DFT results

We ran r2SCAN+rVV10 on hexagonal CsNi9In2Sn5 [P-6m2, no. 187] and found that its rigidity modulus is 30 GPa and its E is 75 GPa. When tetragonal ordered Mg0.5Zn0.5Te [I-42d, no. 122] is calculated with r²SCAN, the rigidity modulus is 18 GPa and the E is 48 GPa. We ran r²SCAN on Ti24N31 [C2/m] and found that its rigidity modulus is 88 GPa and its E is 225 GPa. When tetragonal aluminum vanadate [I-4, no. 82] is calculated with r2SCAN+U, the rigidity modulus is 13 GPa and the E is 25 GPa. We ran r2SCAN+rVV10 on orthorhombic CaSnTeO6 [Pna21, no. 33] and found that its rigidity modulus is 83 GPa and its E is 210 GPa. We ran r²SCAN on K2Nb5O9 [P4/mmm] and found that its rigidity modulus is 109 GPa and its E is 276 GPa. Experimentally, Al2O3 (R-3c) has a shear modulus of 159.1 GPa (dynamic measurement). Experimentally, Al2O3 (corundum, R-3c) has a Young's modulus of 400 GPa. We ran r²SCAN on kappa-alumina and found that its rigidity modulus is 117 GPa and its E is 298 GPa. When orthorhombic TiTa2CO2 [Amm2, no. 38] is calculated with r²SCAN, the rigidity modulus is 149 GPa and the E is 376 GPa. We ran r²SCAN on MnNi2CdSn [P3m1] and found that its rigidity modulus is 50 GPa and its E is 130 GPa. When tetragonal ordered HfTaCuGeSi2Se0.5S0.5 [P4/nmm, no. 129] is calculated with r²SCAN, the rigidity modulus is 79 GPa and the E is 191 GPa. We ran r²SCAN on orthorhombic KHg2InS4 [I222, no. 23] and found that its rigidity modulus is 11 GPa and its E is 28 GPa. When tetragonal TiNi15Si4 [P4/mmm, no. 123] is calculated with r²SCAN, the rigidity modulus is 111 GPa and the E is 287 GPa. When Hf3MoN4 [Pm-3m] is calculated with r²SCAN, the rigidity modulus is 149 GPa and the E is 380 GPa. When monoclinic Na3SbO [P21, no. 4] is calculated with r2SCAN+rVV10, the rigidity modulus is 13 GPa and the E is 33 GPa. When monoclinic Na2Ba2(O2)3 [P21/c, no. 14] is calculated with r²SCAN, the rigidity modulus is 29 GPa and the E is 76 GPa. When triclinic GdIn7Se20 [P1, no. 1] is calculated with r2SCAN+rVV10, the rigidity modulus is 9 GPa and the E is 23 GPa. We ran r²SCAN on trigonal Nd6O7Se2 [P-3m1, no. 164] and found that its rigidity modulus is 53 GPa and its E is 138 GPa. When NaB4C2N3 [C2/c] is calculated with r²SCAN, the rigidity modulus is 71 GPa and the E is 173 GPa. When tetragonal KIr4GaAl2Ge [P4/nmm, no. 129] is calculated with r²SCAN, the rigidity modulus is 37 GPa and the E is 86 GPa. We ran r²SCAN on orthorhombic Cs2La6Au3Te12 [Cmcm, no. 63] and found that its rigidity modulus is 12 GPa and its E is 31 GPa. We ran r²SCAN on Mg5TeSe3S [P1] and found that its rigidity modulus is 17 GPa and its E is 47 GPa. We ran r²SCAN on rhombohedral Sc3ZrN [R3m, no. 160] and found that its rigidity modulus is 52 GPa and its E is 131 GPa. When tetragonal Ru2TaO6 [P42/mnm, no. 136] is calculated with r²SCAN, the rigidity modulus is 94 GPa and the E is 251 GPa. We ran r²SCAN on monoclinic Ca5EuMn2N6 [Pm, no. 6] and found that its rigidity modulus is 50 GPa and its E is 126 GPa. When tetragonal Pt8PTe7 [P-4m2, no. 115] is calculated with r²SCAN, the rigidity modulus is 13 GPa and the E is 37 GPa. When trigonal RbLa2Te3 [P-3m1, no. 164] is calculated with r²SCAN, the rigidity modulus is 18 GPa and the E is 46 GPa. When cubic TiWCo6 [Fm-3m, no. 225] is calculated with r²SCAN, the rigidity modulus is 97 GPa and the E is 258 GPa. When Sc4Ag2GaAl [P4/mmm] is calculated with r²SCAN, the rigidity modulus is 43 GPa and the E is 111 GPa. When rhombohedral Zr13Pd11Cu2Pb13 [R3, no. 146] is calculated with r²SCAN, the rigidity modulus is 51 GPa and the E is 134 GPa. When triclinic Zn5Ga16Sn3SbAs23 [P1, no. 1] is calculated with r²SCAN, the rigidity modulus is 33 GPa and the E is 85 GPa. When monoclinic LuZnGaO4 [P2/m, no. 10] is calculated with r²SCAN, the rigidity modulus is 67 GPa and the E is 179 GPa. When cubic Lu6Os7Ga16 [Fm-3m, no. 225] is calculated with r²SCAN, the rigidity modulus is 65 GPa and the E is 169 GPa.